First-principles data

Formula	Space group	System	Method	Remark	Result	lab value
rhombohedral Al<sub>2</sub>PAs	R3m	-	TPSS	-	computed widest band gap in the vicinity of the Fermi level 1.477 eV; computed ε(lowest unoccupied) − ε(highest occupied) 1.477 eV	-
monoclinic ZrSnGeSiO<sub>8</sub>	Pm	-	WC	-	computed widest band gap in the vicinity of the Fermi level 1.807 eV; computed ε(lowest unoccupied) − ε(highest occupied) 1.807 eV	-
alpha-GeSe	-	-	PBE0	-	computed widest band gap in the vicinity of the Fermi level 2.114 eV; computed ε(lowest unoccupied) − ε(highest occupied) 2.114 eV	band gap = 1.0 eV (single crystal, optical absorption)
Hf12As2S19Se3	P1	close pair	PBE0	-	computed widest band gap in the vicinity of the Fermi level 1.381 eV; computed ε(lowest unoccupied) − ε(highest occupied) 1.381 eV	-
CuAu-ordered GaAlN<sub>2</sub>	-	Ga<sub>Al</sub><sup>0</sup>, 32-atom simulation cell	HSE06@PBE	-	computed widest band gap in the vicinity of the Fermi level 4.073 eV; computed ε(lowest unoccupied) − ε(highest occupied) 4.073 eV	-
orthorhombic MgZn<sub>3</sub>S<sub>4</sub>	Pmm2	P<sub>S</sub> (next to 2 Mg and 2 Zn), biaxial ε<sub>∥</sub> = +3% on (001), 25% P	PBE	doubtful	computed widest band gap in the vicinity of the Fermi level 1.384 eV	Zn0.75Mg0.25S (alloy, P63mc): band gap = 3.95 eV (film, 300 K, optical transmission)
monoclinic La<sub>2</sub>Cl<sub>3</sub>Br<sub>3</sub>	Pm	-	HSE06	-	computed widest band gap in the vicinity of the Fermi level 5.039 eV; computed ε(lowest unoccupied) − ε(highest occupied) 5.039 eV	-
rhombohedral Na<sub>2</sub>TaNbO<sub>6</sub>	R3	Zr<sub>Ta</sub>, substituted fraction x = 1/4	PBEsol	-	computed widest band gap in the vicinity of the Fermi level 4.201 eV; computed ε(lowest unoccupied) − ε(highest occupied) 0.000 eV	-
Rb2Zr3OF12	R-3m	K substituting for Rb (site 3 of 3), 1 in 4	LDA	-	computed widest band gap in the vicinity of the Fermi level 5.737 eV; computed ε(lowest unoccupied) − ε(highest occupied) 5.737 eV	-
cubic BaSrScTaO<sub>6</sub>	F-43m	-	PBEsol	-	computed widest band gap in the vicinity of the Fermi level 3.081 eV; computed ε(lowest unoccupied) − ε(highest occupied) 3.081 eV	-
trigonal W<sub>3</sub>MoS<sub>7</sub>Se	P3m1	Sb<sub>S</sub> (site 3 of 7), 4.76% Sb-doped	B3LYP	doubtful: the moment doesn't fit the electron count, so bands are partly filled on this k-mesh	computed widest band gap in the vicinity of the Fermi level 0.861 eV; computed ε(lowest unoccupied) − ε(highest occupied) 0.000 eV; M<sub>tot</sub> per cell 0.777 Bohr magnetons; maximum atom-resolved spin moment 0.138 Bohr magnetons	-
trigonal WMoS<sub>2</sub>Se<sub>2</sub>	P3m1	-	HSE06@PBE	-	computed widest band gap in the vicinity of the Fermi level 1.221 eV; computed ε(lowest unoccupied) − ε(highest occupied) 1.221 eV	WMoS2Se2 (alloy, P63/mmc): optical gap = 1.74 eV (nanostructure, UV-Vis absorbance)
trigonal MgZn<sub>2</sub>O<sub>3</sub>	P3m1	-	PBE	-	computed widest band gap in the vicinity of the Fermi level 1.216 eV; computed ε(lowest unoccupied) − ε(highest occupied) 1.216 eV	MgZn2O3 (alloy, P63mc): band gap = 3.99 eV (film, optical transmission)
trigonal MgCdS<sub>2</sub>	P3m1	V<sub>S</sub><sup>0</sup> (next to 1 Cd and 3 Mg), 36-atom simulation cell	LDA	-	computed widest band gap in the vicinity of the Fermi level 1.940 eV; computed ε(lowest unoccupied) − ε(highest occupied) 1.940 eV	-
cubic Cu<sub>2</sub>O	Pn-3m	-	LDA	-	computed widest band gap in the vicinity of the Fermi level 0.570 eV; computed ε(lowest unoccupied) − ε(highest occupied) 0.570 eV	band gap = 2.0 eV (bulk)
orthorhombic SnGeO<sub>4</sub>	Pmn2<sub>1</sub>	Si<sub>Sn</sub>, substituted fraction x = 1/4	PBE0@PBE	-	computed widest band gap in the vicinity of the Fermi level 3.921 eV; computed ε(lowest unoccupied) − ε(highest occupied) 3.921 eV	-
orthorhombic Pb<sub>3</sub>ZrTi<sub>2</sub>O<sub>9</sub>	Pmm2	Zr<sub>Pb</sub><sup>0</sup> (site 1 of 2), 30-atom simulation cell	r²SCAN	-	computed widest band gap in the vicinity of the Fermi level 2.727 eV; computed ε(lowest unoccupied) − ε(highest occupied) 0.070 eV	-
BaSrLiReO6	F-43m	Mo substituting for Re, 1 in 4	PBE	-	computed widest band gap in the vicinity of the Fermi level 1.782 eV; computed ε(lowest unoccupied) − ε(highest occupied) 0.000 eV	-
TiSi2O6	C222	Ta substituting for Ti, 1 in 4	HSE06	-	computed widest band gap in the vicinity of the Fermi level 3.714 eV; computed ε(lowest unoccupied) − ε(highest occupied) 2.250 eV; M<sub>tot</sub> per cell 1 Bohr magnetons; maximum atom-resolved spin moment 0.264 Bohr magnetons	-
rhombohedral Al<sub>2</sub>AsSb	R3m	Sb<sub>Al</sub><sup>0</sup> (next to 3 As and 1 Sb), 28-atom simulation cell	HSE06@PBE	-	computed widest band gap in the vicinity of the Fermi level 1.015 eV; computed ε(lowest unoccupied) − ε(highest occupied) 1.015 eV	-
rhombohedral Cd<sub>4</sub>SSe<sub>3</sub>	R3m	Zn<sub>Cd</sub> (site 2 of 4), substituted fraction x = 1/16	PBEsol	-	computed widest band gap in the vicinity of the Fermi level 0.495 eV; computed ε(lowest unoccupied) − ε(highest occupied) 0.495 eV	-
tetragonal GeSi<sub>4</sub>C<sub>5</sub>	I-4m2	-	revPBE+D3(BJ)	-	computed widest band gap in the vicinity of the Fermi level 1.405 eV; computed ε(lowest unoccupied) − ε(highest occupied) 1.405 eV	-
zinc-blende BP	F-43m	Si substituting for P, 1 in 27	LAK	doubtful: the moment doesn't fit the electron count, so bands are partly filled on this k-mesh	computed widest band gap in the vicinity of the Fermi level 1.576 eV; computed ε(lowest unoccupied) − ε(highest occupied) 0.000 eV	undoped BP (F-43m): band gap = 2.0 eV (300 K)
kalsilite (KAlSiO4)	P63	N substituting for O (2-fold site), 12.5% N	HSE03	-	computed widest band gap in the vicinity of the Fermi level 3.794 eV; computed ε(lowest unoccupied) − ε(highest occupied) 0.587 eV; M<sub>tot</sub> per cell 1 Bohr magnetons; maximum atom-resolved spin moment 0.579 Bohr magnetons	-